- SrAgTeBr in P4/nmm, lattice fixed to that of SrAgTeCl: r2SCAN0 calculated bandgap 3.31 eV
- SrY4Ag5 in P4/mmm: WC calculated bandgap 0.00 eV
- Mg6Te5Se in C2/m, -2.4% [010] uniaxial strain: DFT-PBEsol calculated bandgap 0.36 eV
- Ni3PdPt4Pb4 in Cm: DFT-PBEsol (remark: doubtful: it relaxed to a cell whose proportions differ from the given one's by over 8%) calculated bandgap 0.00 eV
- SrPbZn2O2S2 in P3m1: DFT-HSE06 calculated bandgap 3.33 eV
- FeCo3Al2 in P4/mmm, +1% [001] uniaxial strain: DFT-r2SCAN calculated bandgap 0.00 eV
- FeAu in Pm-3m: r2SCAN+SOC (remark: not the ground state) calculated bandgap 0.00 eV
- Cr3FeCo4 in I4/mmm, (001) biaxial strain, ε = +3%: DFT-PBEsol (remark: doubtful) calculated bandgap 0.00 eV
- CuAu-I ordered InGaAs2 in P-4m2: evGW@r2SCAN calculated bandgap 0.75 eV [measured: Ga0.5In0.5As (alloy): band gap = 0.8 eV (polycrystal, 100 K, direct, n = 5e16 to 2.5e18 cm-3, photoconductivity)]
- krypton in Fm-3m: MS0 calculated bandgap 8.11 eV [measured: Kr (solid, Fm-3m): band gap = 11.7 eV (from Wannier series limit, n=2 and 3 lines, optical exciton series)]
- HgInSbSe in R3m, on the lattice of CdInSbSe: DFT-HSE06 calculated bandgap 0.00 eV
- AlBiSe in P21/m: HSE06+D3 calculated bandgap 1.05 eV
- In3B2P5 in R-3m: DFT-PBEsol calculated bandgap 0.00 eV
- SnGe5Se12 in C2, -1% [100] uniaxial strain: TASK calculated bandgap 2.45 eV
- Ga2B4N5Sb in P3m1: HISS calculated bandgap 0.00 eV
- lead metastannate in R-3, lattice fixed to that of CaSnO3: HSE12s calculated bandgap 3.04 eV [measured: unstrained PbSnO3 (Fd-3m): band gap = 2.8 eV (powder, UV-vis diffuse reflectance)]
- rhombohedral ZnIn2S4 in R3m: HSE06+D3(BJ) calculated bandgap 1.17 eV [measured: band gap = 2.99 eV (single crystal, 91 K, optical absorption)]
- Y3AlTe6 in R-3, under an applied pressure of 1 GPa: DFT-PBEsol (remark: doubtful: the gap is so narrow that the bands may be crossed or inverted) calculated bandgap 0.11 eV
- sulfuryl chloride in Fdd2: r2SCAN0 calculated bandgap 6.67 eV
- Ti4PtNiAl6 in Imm2: HISS calculated bandgap 0.00 eV
- GaBN2 in P-6m2, at 4 GPa: rev-vdW-DF2 calculated bandgap 0.87 eV
- CsBaP in F-43m: DFT-r2SCAN calculated bandgap 1.19 eV
- CeIrGe3 in I4mm: DFT-HSE06 calculated bandgap 0.00 eV [measured: band gap = 0 eV (BaNiSn3 type, a metal, no gap)]
- CaFe2BiO6 in R3, ↑↓↑↓ spin stacking of (0001) planes: DFT-r2SCAN calculated bandgap 0.00 eV